Calculated properties

| Formula | Symmetry | System | Theory | Remark | Highest Γ-point phonon frequency [cm⁻¹] | observed |
|---|---|---|---|---|---|---|
| triclinic C22H18Cl2N2Pd | P-1 | - | rVV10 | without LO-TO splitting | 3122 | - |
| La2ScO2 | I4/mmm | - | MACE-MPA-0 (machine-learned potential) | doubtful: it relaxed to a cell whose proportions differ from the given one's by over 8%; without LO-TO splitting | 371 | - |
| antiperovskite La3InN | - | biaxially strained by +4.5% in the (001) plane | PET-OMat-S (machine-learned potential) | without LO-TO splitting | 320 | - |
| rhombohedral Pt6In | R-3 | - | PET-OMat-S (machine-learned potential) | without LO-TO splitting | 166 | - |
| rhombohedral Li2HCl | R-3m | biaxially strained by +2% in the (0001) plane | PBEsol | without LO-TO splitting | 736 | - |
| monoclinic NiAg3Cu4 | P2/m | - | PBEsol | without LO-TO splitting | 249 | - |
| monoclinic Sr2LaNbO6 | C2/m | - | MACE-MPA-0 (machine-learned potential) | without LO-TO splitting | 714 | - |
| monoclinic NiPdTi2 | Pm | - | MACE-MPA-0 (machine-learned potential) | doubtful; without LO-TO splitting | 243 | - |
| MnPd3Co3Pt | P4mm | - | PET-OMat-S (machine-learned potential) | without LO-TO splitting | 235 | - |
| ScTe4 | P4/mcc | - | PBEsol | without LO-TO splitting | 232 | - |
| hexagonal Ba2CoNiSb2 | P-6m2 | - | r2SCAN | doubtful; without LO-TO splitting | 222 | - |
| monoclinic magnesium metasilicate (MgSiO3) | P21/c | biaxially strained by +3% in the (100) plane | PBEsol | without LO-TO splitting | 1095 | unstrained MgSiO3 (R-3): highest zone-centre phonon = 802 cm⁻¹ (powder, 293 K, Raman spectroscopy) |
| cubic HfPdFeGa | F-43m | - | HSE06 | not the ground state; without LO-TO splitting | 175 | - |
| orthorhombic Nb3Cu | Cmmm | - | SevenNet-0 (machine-learned potential) | without LO-TO splitting | 199 | - |
| trigonal tellurium | P3121 | - | PET-MAD-S 1.6 (machine-learned potential) | doubtful: it relaxed to a cell whose proportions differ from the given one's by over 8%; without LO-TO splitting | 138 | highest zone-centre phonon = 141 cm⁻¹ (Raman at room temperature) |
| trigonal Na2Ta2Se3S | P3m1 | - | r2SCAN | without LO-TO splitting | 365 | - |
| monoclinic Au5Bi | P2/m | - | HSE06 | doubtful: it relaxed to a cell whose proportions differ from the given one's by over 8%; without LO-TO splitting | 112 | - |
| monoclinic Pd2Au3In2 | C2/m | - | MACE-MPA-0 (machine-learned potential) | without LO-TO splitting | 145 | - |
| cubic LaHf | Pm-3m | - | PBEsol | without LO-TO splitting | 128 | - |
| monoclinic C20F18 | C2 | - | r2SCAN+D4 | without LO-TO splitting | 1682 | - |
| tetragonal SrRuAs | P4/nmm | - | r2SCAN+D3(BJ) | without LO-TO splitting | 270 | - |
| Sr2GaP2O8F2 | P21/c | +0.75% biaxial strain in the (001) plane | PET-OMAD-S+D3(BJ) (machine-learned potential) | without LO-TO splitting | 1042 | - |
| MnAl6Pb2 | P-62m | - | HSE06 | doubtful; without LO-TO splitting | 314 | - |
| orthorhombic Nb2Mo5Co | Pmmm | - | PET-OMat-S (machine-learned potential) | without LO-TO splitting | 259 | - |